Compound, Space group, Case, Functional, Remark, Result, experiment
Nd2Cu2Cd, No. 71, -, PET-OMat-S (machine-learned potential), -, Voigt–Reuss–Hill shear modulus 19.69 GPa; VRH-averaged elastic modulus E 53.26 GPa; VRH Poisson's ratio 0.352; longitudinal acoustic velocity (polycrystalline average) 3.348 km/s; transverse sound velocity v_t of the polycrystalline aggregate 1.598 km/s; elastic Debye temperature θ_D 188.9 K, -
Mg3WO6, No. 146, -, MACE-MPA-0 (machine-learned potential), -, Voigt–Reuss–Hill shear modulus 73.69 GPa; VRH-averaged elastic modulus E 188.1 GPa; elastic modulus C11 262.6 GPa; elastic modulus C12 104.2 GPa; elastic modulus C13 74.80 GPa; elastic modulus C33 235.0 GPa, -
Sc2TiIn, No. 123, keeping the Sc2ZrIn lattice, PET-OMat-S (machine-learned potential), -, Voigt–Reuss–Hill shear modulus 27.68 GPa; VRH-averaged elastic modulus E 70.86 GPa; elastic modulus C11 96.23 GPa; elastic modulus C12 17.86 GPa; elastic modulus C13 49.14 GPa; elastic modulus C33 59.18 GPa, -
Sr2CdZnO2S2, No. 156, keeping the Ba2CdZnO2S2 lattice, r2SCAN+rVV10, -, Voigt–Reuss–Hill shear modulus 23.67 GPa; VRH-averaged elastic modulus E 59.01 GPa; elastic modulus C11 77.07 GPa; elastic modulus C12 25.40 GPa; elastic modulus C13 20.61 GPa, -
Gd3FeIn, No. 221, -, PET-OMat-S (machine-learned potential), -, Voigt–Reuss–Hill shear modulus 11.81 GPa; VRH-averaged elastic modulus E 32.05 GPa; elastic modulus C11 52.58 GPa; elastic modulus C12 29.79 GPa; elastic modulus C44 12.09 GPa; VRH Poisson's ratio 0.357, -
magnesium silicon nitride (MgSiN2), No. 8, -, r2SCAN, -, Voigt–Reuss–Hill shear modulus 105.8 GPa; VRH-averaged elastic modulus E 267.0 GPa; VRH Poisson's ratio 0.262; longitudinal acoustic velocity (polycrystalline average) 10.21 km/s; transverse sound velocity v_t of the polycrystalline aggregate 5.798 km/s, "MgSiN2 (Pna21): shear modulus = 113 GPa (powder), Young's modulus = 281 GPa (powder), Poisson's ratio = 0.246 (powder), longitudinal speed of sound = 10.33 km/s (polycrystal), transverse speed of sound = 5.99 km/s (polycrystal)"
RuPtAl, No. 63, -, MACE-MPA-0 (machine-learned potential), -, Voigt–Reuss–Hill shear modulus 64.41 GPa; VRH-averaged elastic modulus E 176.4 GPa; VRH Poisson's ratio 0.370; longitudinal acoustic velocity (polycrystalline average) 5.000 km/s; transverse sound velocity v_t of the polycrystalline aggregate 2.273 km/s; elastic Debye temperature θ_D 313.9 K, -
Cs3GeSb3, No. 8, -, MACE-MPA-0 (machine-learned potential), -, Voigt–Reuss–Hill shear modulus 7.74 GPa; VRH-averaged elastic modulus E 19.84 GPa; VRH Poisson's ratio 0.281; longitudinal acoustic velocity (polycrystalline average) 2.361 km/s; transverse sound velocity v_t of the polycrystalline aggregate 1.303 km/s; elastic Debye temperature θ_D 122.9 K, -
Sc4AsSe3, No. 65, -, SevenNet-l3i5 (machine-learned potential), -, Voigt–Reuss–Hill shear modulus 37.38 GPa; VRH-averaged elastic modulus E 98.15 GPa; VRH Poisson's ratio 0.313; longitudinal acoustic velocity (polycrystalline average) 5.262 km/s; transverse sound velocity v_t of the polycrystalline aggregate 2.746 km/s; elastic Debye temperature θ_D 333.7 K, -
Pd2CuSn, No. 123, -, PET-OMat-S (machine-learned potential), -, Voigt–Reuss–Hill shear modulus 45.47 GPa; VRH-averaged elastic modulus E 122.6 GPa; elastic modulus C11 172.1 GPa; elastic modulus C12 106.8 GPa; elastic modulus C13 117.4 GPa; elastic modulus C33 182.6 GPa, -
Fe5RhCu2, No. 139, -, MACE-MPA-0 (machine-learned potential), -, Voigt–Reuss–Hill shear modulus 48.24 GPa; VRH-averaged elastic modulus E 131.8 GPa; elastic modulus C11 276.1 GPa; elastic modulus C12 61.00 GPa; elastic modulus C13 151.1 GPa; elastic modulus C33 193.6 GPa, -
PdIn2, I4/mcm, -, MACE-MPA-0 (machine-learned potential), -, Voigt–Reuss–Hill shear modulus 25.15 GPa; VRH-averaged elastic modulus E 67.11 GPa; elastic modulus C11 104.4 GPa; elastic modulus C12 62.35 GPa; elastic modulus C13 44.82 GPa; elastic modulus C33 97.25 GPa, -
MoRu4Ge3, No. 139, -, PET-OMat-S (machine-learned potential), -, Voigt–Reuss–Hill shear modulus 46.39 GPa; VRH-averaged elastic modulus E 129.7 GPa; elastic modulus C11 271.3 GPa; elastic modulus C12 156.7 GPa; elastic modulus C13 194.4 GPa; elastic modulus C33 276.0 GPa, -
Cs4MgAs2, R-3m, -, SevenNet-0 (machine-learned potential), -, Voigt–Reuss–Hill shear modulus 3.69 GPa; VRH-averaged elastic modulus E 9.64 GPa; elastic modulus C11 13.35 GPa; elastic modulus C12 5.82 GPa; elastic modulus C13 5.17 GPa; elastic modulus C33 16.25 GPa, -
Cd3HgS2Te2, No. 6, -, Stillinger-Weber (force field), -, Voigt–Reuss–Hill shear modulus 23.39 GPa; VRH-averaged elastic modulus E 60.43 GPa; VRH Poisson's ratio 0.292; longitudinal acoustic velocity (polycrystalline average) 3.605 km/s; transverse sound velocity v_t of the polycrystalline aggregate 1.955 km/s; elastic Debye temperature θ_D 211.2 K, -
ErAuAg4, No. 216, -, PET-OMat-S (machine-learned potential), not the ground state, Voigt–Reuss–Hill shear modulus 19.19 GPa; VRH-averaged elastic modulus E 53.48 GPa; elastic modulus C11 112.4 GPa; elastic modulus C12 68.81 GPa; elastic modulus C44 17.64 GPa; VRH Poisson's ratio 0.393, -
Ni2Ag6In, No. 71, -, MACE-MPA-0 (machine-learned potential), -, Voigt–Reuss–Hill shear modulus 29.33 GPa; VRH-averaged elastic modulus E 79.46 GPa; VRH Poisson's ratio 0.355; longitudinal acoustic velocity (polycrystalline average) 3.667 km/s; transverse sound velocity v_t of the polycrystalline aggregate 1.740 km/s; elastic Debye temperature θ_D 227.8 K, -
InB2Al2P5, C2221, -, SevenNet-0 (machine-learned potential), -, "Voigt–Reuss–Hill shear modulus 34.75 GPa; VRH-averaged elastic modulus E 93.43 GPa; VRH Poisson's ratio 0.344; theoretical Vickers hardness (H_v, empirical model) 5.247 GPa; longitudinal acoustic velocity (polycrystalline average) 6.690 km/s; transverse sound velocity v_t of the polycrystalline aggregate 3.259 km/s", -
In2CN2O2, No. 194, -, r2SCAN, -, Voigt–Reuss–Hill shear modulus 19.54 GPa; VRH-averaged elastic modulus E 56.14 GPa; elastic modulus C11 178.4 GPa; elastic modulus C12 141.0 GPa; elastic modulus C13 115.3 GPa, -
Cd4OS3, No. 31, -, SevenNet-l3i5 (machine-learned potential), -, Voigt–Reuss–Hill shear modulus 16.16 GPa; VRH-averaged elastic modulus E 44.55 GPa; VRH Poisson's ratio 0.379; longitudinal acoustic velocity (polycrystalline average) 4.085 km/s; transverse sound velocity v_t of the polycrystalline aggregate 1.805 km/s; elastic Debye temperature θ_D 211.7 K, -
Hg3Be2Se4Te, No. 44, -, PET-OMAD-S (machine-learned potential), -, Voigt–Reuss–Hill shear modulus 21.17 GPa; VRH-averaged elastic modulus E 55.65 GPa; VRH Poisson's ratio 0.314; longitudinal acoustic velocity (polycrystalline average) 3.260 km/s; transverse sound velocity v_t of the polycrystalline aggregate 1.696 km/s; elastic Debye temperature θ_D 195.9 K, -
La2V2B3, No. 12, -, PET-OMat-S (machine-learned potential), -, Voigt–Reuss–Hill shear modulus 19.14 GPa; VRH-averaged elastic modulus E 53.34 GPa; VRH Poisson's ratio 0.393; longitudinal acoustic velocity (polycrystalline average) 4.511 km/s; transverse sound velocity v_t of the polycrystalline aggregate 1.891 km/s; elastic Debye temperature θ_D 241.8 K, -
Mn2STe, No. 122, -, r2SCAN, not the ground state, Voigt–Reuss–Hill shear modulus 14.90 GPa; VRH-averaged elastic modulus E 40.88 GPa; elastic modulus C11 64.22 GPa; elastic modulus C12 46.97 GPa; elastic modulus C13 47.44 GPa; elastic modulus C33 65.41 GPa, -
ScGaO3, No. 15, -, SevenNet-l3i5 (machine-learned potential), -, Voigt–Reuss–Hill shear modulus 62.85 GPa; VRH-averaged elastic modulus E 165.2 GPa; VRH Poisson's ratio 0.314; longitudinal acoustic velocity (polycrystalline average) 7.214 km/s; transverse sound velocity v_t of the polycrystalline aggregate 3.756 km/s; elastic Debye temperature θ_D 544.6 K, -
CuInNiSn2, P3m1, -, MACE-MPA-0 (machine-learned potential), -, Voigt–Reuss–Hill shear modulus 5.02 GPa; VRH-averaged elastic modulus E 14.69 GPa; elastic modulus C11 82.20 GPa; elastic modulus C12 63.40 GPa; elastic modulus C13 61.82 GPa; elastic modulus C33 73.98 GPa, -
CsRbCd2Bi2, No. 99, -, PET-MAD-S 1.6 (machine-learned potential), -, Voigt–Reuss–Hill shear modulus 9.79 GPa; VRH-averaged elastic modulus E 24.54 GPa; elastic modulus C11 36.33 GPa; elastic modulus C12 5.49 GPa; elastic modulus C13 10.79 GPa; elastic modulus C33 23.43 GPa, -
Sr2BiI, No. 123, -, PET-OMat-S (machine-learned potential), -, Voigt–Reuss–Hill shear modulus 13.62 GPa; VRH-averaged elastic modulus E 34.51 GPa; elastic modulus C11 37.20 GPa; elastic modulus C12 21.17 GPa; elastic modulus C13 9.39 GPa; elastic modulus C33 71.32 GPa, -
Ga2AsBi, No. 122, -, PET-OMAD-S (machine-learned potential), -, Voigt–Reuss–Hill shear modulus 27.14 GPa; VRH-averaged elastic modulus E 68.84 GPa; elastic modulus C11 74.52 GPa; elastic modulus C12 37.20 GPa; elastic modulus C13 37.65 GPa; elastic modulus C33 71.68 GPa, -
CrB3, R-3m, on the lattice of MoB3, r2SCAN, -, Voigt–Reuss–Hill shear modulus 140.2 GPa; VRH-averaged elastic modulus E 315.2 GPa; elastic modulus C11 434.4 GPa; elastic modulus C12 72.35 GPa; elastic modulus C13 47.30 GPa; elastic modulus C33 176.0 GPa, -
Ti5WCo4, No. 123, -, EAM (force field), -, Voigt–Reuss–Hill shear modulus 47.00 GPa; VRH-averaged elastic modulus E 127.0 GPa; elastic modulus C11 166.8 GPa; elastic modulus C12 130.4 GPa; elastic modulus C13 131.8 GPa; elastic modulus C33 162.8 GPa, -
CrGaB2O6, No. 148, -, PBEsol, -, Voigt–Reuss–Hill shear modulus 113.6 GPa; VRH-averaged elastic modulus E 288.0 GPa; elastic modulus C11 441.9 GPa; elastic modulus C12 150.7 GPa; elastic modulus C13 120.5 GPa; elastic modulus C33 263.8 GPa, -
Pd3Cu2In2, No. 12, -, PET-OMat-S (machine-learned potential), -, Voigt–Reuss–Hill shear modulus 31.34 GPa; VRH-averaged elastic modulus E 86.82 GPa; VRH Poisson's ratio 0.385; longitudinal acoustic velocity (polycrystalline average) 4.083 km/s; transverse sound velocity v_t of the polycrystalline aggregate 1.764 km/s; elastic Debye temperature θ_D 235.9 K, -